DFT results

| crystal | symmetry | system | functional | result | measured |
|---|---|---|---|---|---|
| Co₃LuB₂ | #191 | - | r²SCAN0 | Debye temperature θ_D 541 K | Debye temperature 476 K (calorimetric, specific heat) |
| orthorhombic La4310 | #64 | - | PBE+D3 | a 5.377 Å; lattice parameter b 27.843 Å; c 5.488 Å | a = 5.413, b = 27.96, c = 5.462 Å (diffraction, on the paper's own axes) |
| zirconium triselenide | #11 | using the r2SCAN-rVV10 relaxed structure | r²SCAN+rVV10 with independent particles and r²SCAN+rVV10's gap | high-frequency dielectric constant ε_∞ 10.6 | - |
| chalcopyrite cadmium germanium arsenide | - | - | revPBE | formation energy per atom -0.08 eV atom⁻¹ | formation enthalpy -64.8 kJ/mol |
| Li2MoO4 | R-3 | - | HSE | calculated lowest direct bandgap 6.17 eV | - |
| Sn₂Na₃ClF₆ | #167 | - | optB88-vdW | a 5.734 Å; c 43.315 Å | a = 5.741, c = 43.503 Å (296 K, X-ray diffraction) |
| B1 sodium bromide | - | - | r²SCAN | formation energy per atom -1.80 eV atom⁻¹ | formation enthalpy -361 kJ/mol (cubic, 298 K) |
| Bi₂Ba₃TeO₉ | #165 | - | vdW-DF2 | a 6.374 Å; c 15.240 Å | a = 6.183, c = 14.864 Å (diffraction) |